Q: What does rVV10 give for Xe (Fm-3m)?
A: The V/N is 54 Å³ per atom.

Q: What does PET-OMat-S (machine-learned potential) give for Ti3Cu4 (I4/mmm) (uniaxial [110] strain of +1.5%)?
A: The V/N is 14 Å³ per atom.
Experimentally, unstrained Ti3Cu4 (I4/mmm) has a volume of 13.86 Å³/atom (diffraction).

Task: estimate the PBEsol result for Mn2Ta5 (I4/mmm).
Answer: V/N 16 Å³ per atom

Q: What does rMS-RPBEl give for Cr2CdC (R3m) (remark: doubtful)?
A: The V/N is 13 Å³ per atom.

Q: What does OFR2 give for fcc Ni (uniaxial [111] strain of -0.75%)?
A: The V/N is 10 Å³ per atom.
In experiments on unstrained Ni (Fm-3m), the volume is 10.94 Å³/atom (diffraction).

Task: estimate the MACE-MPA-0 (machine-learned potential) result for MgVO3 (Cmcm) (+0.8% biaxial strain parallel to (100)).
Answer: V/N 15 Å³ per atom
In experiments on unstrained MgVO3 (Cmmm), the volume is 13.88 Å³/atom (diffraction).

Task: estimate the HISS result for rutile NbO2.
Answer: V/N 12 Å³ per atom
As measured, NbO2 (I41/a) has a volume of 11.59 Å³/atom (diffraction).

Task: estimate the PET-OMAD-S (machine-learned potential) result for ordered Sn0.3Ge0.4Si0.3 (Imm2).
Answer: V/N 25 Å³ per atom

Task: estimate the MACE-MPA-0 (machine-learned potential) result for Li5PO (P4/mmm).
Answer: V/N 11 Å³ per atom

Task: estimate the vdW-DF result for NbPt6Sn (P4/mmm).
Answer: V/N 17 Å³ per atom

Q: What does r2SCAN give for Sn5SSe3Te (R3m)?
A: The V/N is 28 Å³ per atom.

Task: estimate the r2SCAN result for Cu2GaAlS4 (I-4) (uniaxial [110] strain of -1.5%).
Answer: V/N 18 Å³ per atom